We ran DFT-PBEsol on monoclinic V2W2Mo3 intermetallic (space group C2/m, #12) (under biaxial strain of -2.25% in the (001) plane) and found that its E_strained − E_unstrained is 23.38 meV per atom and its half-trace of the in-plane stress tensor (compression negative) is -11.45 GPa.

When monoclinic Ca3BaGe4O12 (space group Pm, #6) ((100) in-plane biaxial strain of -3.6%, no out-of-plane cell relaxation) is calculated with LC-ωPBE, the calculated Eg (direct) is 9.621 eV.

When tetragonal copper tin oxide (Cu4SnO5) (space group I4/m, #87) is calculated with MACE-MPA-0 (machine-learned potential), the Hill-averaged shear modulus GH is 27.16 GPa, the polycrystalline Young's modulus (Hill) is 75.20 GPa, the νH is 0.385, the speed of sound (longitudinal, polycrystalline) is 4.638 km s⁻¹, the transverse acoustic velocity vT in polycrystalline form is 2.010 km s⁻¹ and the θD from elastic constants is 302.2 K.

In experiments on MgCa2BaSi2O8 (P-3), the volume is 12.38 Å³/atom (diffraction). When trigonal MgCa2BaSi2O8 (space group P-3m1, #164) is calculated with SevenNet-0 (machine-learned potential), the cell volume per atom is 13 A^3/atom.